1. SiO2 (Ama2): GGA-PBEsol volume 15.4 Å³/atom; vs experiment: SiO2 (P3221): volume 12.55 Å³/atom (diffraction)
2. cubic Laves phase TiCo2: MS-PBEl volume 11.9 Å³/atom; vs experiment: volume 12.55 Å³/atom (diffraction)
3. As2 Ga2 In1 Sb1 (Imm2, #44): PET-OMAD-S (machine-learned potential) volume 26.4 Å³/atom
4. fcc Au, +1% uniaxial strain along [110]: r²SCAN volume 17.6 Å³/atom; vs experiment: unstrained Au (Fm-3m): volume 16.88 Å³/atom (293 K, diffraction)